Calculated properties

ordered Hg$_{0.5}$Zn$_{0.5}$Se$_{0.25}$Te$_{0.75}$ (P-4m2) / PBE0 / calculated E$_{g}$^dir: 1.225 eV
NaSrN (Cmcm) / HSE06 hybrid DFT / calculated E$_{g}$^dir: 0.200 eV
AsCl2Br (P1) / HISS / calculated E$_{g}$^dir: 3.522 eV
ordered Ge$_{0.75}$Si$_{0.25}$ (R3m), (0001) plane strained biaxially by +2%, remaining dimensions unchanged / HSE06 hybrid DFT / calculated E$_{g}$^dir: 0.691 eV / total energy per atom referenced to zero strain: 10.74 meV/atom / direction-averaged in-plane stress σ$_{ip}$ (positive for tension): 3.851 GPa
Li2TiN2 (P-3m1) / HSE06 hybrid DFT / calculated E$_{g}$^dir: 2.631 eV
PtLaSbO$_{6}$ (P312), -1.6% (0001) biaxial strain / HSE06 hybrid DFT / calculated E$_{g}$^dir: 4.397 eV
Ta$_{2}$Sr$_{3}$O$_{8}$ (R-3m) / HSEsol / calculated E$_{g}$^dir: 5.606 eV
Al4AsSb3 (Pmm2) / r²SCAN50 / calculated E$_{g}$^dir: 3.419 eV
inverse spinel magnesium orthotitanate (Imma) / r2SCAN meta-GGA / calculated E$_{g}$^dir: 3.155 eV
P2S3 (Pnma) / HSE06+D3(BJ) / calculated E$_{g}$^dir: 1.585 eV
ordered RbAgSe$_{0.5}$Te$_{0.5}$ (P-6m2) / SCAN (remark: doubtful: the gap is so narrow that the bands may be crossed or inverted) / calculated E$_{g}$^dir: 0.081 eV
YBiV2O8 (I-4m2) / rev-vdW-DF2+U / calculated E$_{g}$^dir: 3.125 eV; vs measured: Bi0.5Y0.5VO4 (alloy, I41/amd): band gap = 2.7 eV (diffuse reflectance onset)